Task: estimate the DFT-HSE06 result for the CsScCdCl₆ (112̄0) surface (space group P312) (13.3 Å film).
Answer: γ_surf 0.2 J/m^2

Q: What does DFT-r2SCAN give for the BaSrBiF₂ (1 0 0) surface (space group I4mm) (6.2 Å film) (remark: doubtful)?
A: The density of states N(E) averaged over approximately EF ± 0.2 eV is 0.459 states/eV per atom.

Q: What does DFT-r2SCAN give for the Cr₄Al (1 1 0) surface (space group I4/m) (18.1 Å film)?
A: The electron work function is 3.9 eV.

Q: What does vdW-DF2 give for mercury(II) selenide (HgSe) (space group Cmc2₁)?
A: The V/N is 34 Å3/atom.
As measured, HgSe (F-43m) has a volume of 28.15 Å³/atom (diffraction).